Simulation summary

| Compound | Space group | observed | Theory | Volume per atom [Å3/atom] |
|---|---|---|---|---|
| Ga8CoSc2 | P4/mmm | - | r2SCAN | 16 |
| NiGeF6 | R-3 | - | r2SCAN | 11 |
| Hf2CP | P63/mmc | - | r2SCAN | 15 |
| TiScCN | R3m | - | r2SCAN | 11 |
| KCdCO3F | P-6c2 | volume 14.43 Å³/atom (293 K, diffraction) | r2SCAN+rVV10 | 14 |
| Pd3Te2 | Cmcm | - | rev-vdW-DF2 | 20 |
| ZnNa6O4 | P6_3mc | - | r2SCAN | 13 |
| MgBa2F6 | I4/mmm | - | r2SCAN | 15 |